- trigonal Al<sub>2</sub>GaN<sub>3</sub> in P-3m1: PBEsol0 calculated bandgap 4.73 eV [lab value: Al2GaN3 (alloy, P63mc): band gap = 4.87 eV (film, optical transmittance and reflectance)]
- monoclinic TiSe<sub>3</sub> (titanium triselenide) in P2<sub>1</sub>/m: HSE06+D3(BJ) calculated bandgap 0.26 eV